Simulation summary

Task: estimate the PBE result for Ge2Si5C5 in Cm (at 4 GPa) (remark: doubtful: the cells may differ in a second way, such as a distortion that only some of them made, so their differences needn't come from the stated change).
Answer: DOS within ~0.4 eV of E_F 0.270 states/eV per atom

Task: estimate the vdW-DF-cx result for Pb1 Se1 Sn1 Te1 in P4/mmm.
Answer: calculated band gap 0.00 eV

Task: estimate the PBEsol result for K1 La1 Mg2 O4 in P4/mmm.
Answer: unit-cell edge length a 4.035 Å, lattice constant c 7.121 Å, density ρ 4.162 g/cm3, average distance from each atom to its closest neighbor 2.193 Å, shortest Mg nearest-neighbour distance 2.025 Å and largest Mg–ligand distance in the first coordination shell 2.025 Å

Task: estimate the PBE result for Cd1 Mg3 Te6 Zn2 in P3m1.
Answer: enthalpy of formation -0.65 eV per atom

Task: estimate the PET-OMAD-S (machine-learned potential) result for Ba2 Hf1 O6 Pb1 in P4/mmm (+0.75% biaxial strain parallel to (001)).
Answer: atomic volume 15.2 Å³ per atom

In experiments on BaO2 (I4/mmm), the volume is 16.52 Å³/atom (diffraction).
Task: estimate the PBEsol result for barium dioxide in Fm-3m (remark: doubtful).
Answer: atomic volume 19.0 Å³ per atom

Task: estimate the MACE-MPA-0 (machine-learned potential) result for Pb5 S4 Se1 in Immm.
Answer: atomic volume 27.9 Å³ per atom

Task: estimate the PBE result for Ge2 Ir1 Ni1 Pd2 in P-4m2.
Answer: DOS within ~0.2 eV of E_F 0.383 states/eV per atom

Experiment gives unstrained TaC (NaCl type, Fm-3m) a density of 14.5 g/cm³ (X-ray density).
Q: What does PBE give for B1 tantalum(IV) carbide (-0.8% biaxial strain parallel to (001))?
A: The density ρ is 14.44 g/cm3, the average distance from each atom to its closest neighbor is 2.221 Å, the shortest C nearest-neighbour distance is 2.221 Å, the largest C–ligand distance in the first coordination shell is 2.248 Å and the strain perpendicular to the (001) plane is 0.366 %.

Q: What does PBE give for In2 N5 Sc2 Y1 in Cm?
A: The calculated minimum vertical band gap is 1.404 eV.

In experiments on Al0.5In0.5N (alloy, wurtzite, P63mc), the optical gap is 2.56 eV (film, sputtered on sapphire, degenerate n-type 10^20-10^21 cm-3, Burstein-Moss shifted).
Task: estimate the PBE0@PBE result for Al1 In1 N2 in Pna21.
Answer: calculated minimum vertical band gap 3.223 eV

Q: What does PBE give for S2 Te1 Zn3 in I-4m2 (-1.5% biaxial strain parallel to (001))?
A: The strain-induced change in total energy is 2.613 meV per atom and the average in-plane stress (σ_xx + σ_yy)/2 (tensile > 0) is -1.230 GPa.

Q: What does PBEsol give for rutile-type silicon(IV) oxide (6 GPa)?
A: The enthalpy with the I4/mmm phase taken as zero is -296.4 meV per atom.

Task: estimate the optB88-vdW result for I1 Mo1 P1 in P-6m2.
Answer: net spin moment 0.32 Bohr magnetons per atom

Task: estimate the PET-OMat-S (machine-learned potential) result for RuWCN in P-6m2 (at 3 GPa).
Answer: atomic volume 10.2 Å³ per atom

Q: What does rigid-ion Morse (force field) give for Mg1 O2 Zn1 in Ima2 ([010] axis strained uniaxially by +2.25%)?
A: The atomic volume is 11.9 Å³ per atom.

Task: estimate the r2SCAN result for Ba2 Si3 in Imm2.
Answer: calculated band gap 0.00 eV

Q: What does PBE give for Cd1 Mg4 O6 Sn1 in P-3m1?
A: The m_e* is 0.90 m₀.

Q: What does PW91 give for cadmium monoantimonide in F-43m?
A: The DOS within ~0.2 eV of E_F is 0.866 states/eV per atom and the average Fermi velocity is 5.724 10⁵ m/s.

Q: What does PBEsol give for K5CuSb2 in R-3m?
A: The m_e* is 0.19 m₀.

Task: estimate the MACE-MPA-0 (machine-learned potential) result for Co2Fe3 in R-3m.
Answer: enthalpy of formation 0.07 eV per atom

Q: What does PBEsol give for Ge1 O8 Si3 in P-4 ([100] axis strained uniaxially by +1%)?
A: The lattice constant c is 7.407 Å, the density ρ is 2.549 g/cm3, the average distance from each atom to its closest neighbor is 1.635 Å, the shortest Ge nearest-neighbour distance is 1.735 Å, the largest Ge–ligand distance in the first coordination shell is 1.736 Å and the average lateral strain is 0.046 %.

Q: What does PBE give for rhombohedral elemental antimony (+0.75% biaxial strain parallel to (11-20)) (remark: doubtful: the k-mesh, or the interpolation on it, may be too coarse)?
A: The DOS within ~0.2 eV of E_F is 0.070 states/eV per atom.

Task: estimate the PBE result for Ge1 Ir6 Pb1 in P-6m2.
Answer: enthalpy of formation 0.33 eV per atom

Q: What does LDA give for Mo1 S1 Te3 W1 in P3m1 ([11-20] axis strained uniaxially by -1%) (remark: doubtful)?
A: The m_e* is 0.50 m₀.

Q: What does HSE06 give for antiperovskite Ca3SnO in Pm-3m?
A: The calculated minimum vertical band gap is 0.406 eV.

Task: estimate the MACE-MPA-0 (machine-learned potential) result for La3 Pb1 in Pm-3m.
Answer: G_VRH 21.06 GPa, isotropic Young's modulus in the Voigt–Reuss–Hill (VRH) scheme 53.26 GPa, elastic modulus C11 53.87 GPa, elastic modulus C12 29.59 GPa, elastic modulus C44 30.45 GPa and VRH Poisson's ratio 0.264

Measurements on SiC (P63mc) find a volume of 10.34 Å³/atom (diffraction).
Task: estimate the PBE+D3(BJ) result for 2H-carborundum in P63mc (B4-type starting model).
Answer: atomic volume 10.3 Å³ per atom

Task: estimate the MACE-MPA-0 (machine-learned potential) result for Al2 Ba1 O6 Zr1 in R32.
Answer: enthalpy of formation -2.98 eV per atom

Q: What does PBEsol give for Ge2 Nb1 Si2 Ti3 in Pmmm?
A: The DOS within ~0.2 eV of E_F is 0.612 states/eV per atom.

Task: estimate the MACE-MPA-0 (machine-learned potential) result for Hg1 Mn1 S2 in P3m1.
Answer: G_VRH 13.23 GPa, isotropic Young's modulus in the Voigt–Reuss–Hill (VRH) scheme 36.05 GPa, elastic modulus C11 64.19 GPa, elastic modulus C12 38.94 GPa, elastic modulus C13 32.24 GPa and elastic modulus C33 60.10 GPa

Task: estimate the PET-OMat-S (machine-learned potential) result for C1 F1 Hg1 K1 O3 in P-6m2 (remark: without LO-TO splitting).
Answer: highest Γ-point phonon frequency 1361 cm⁻¹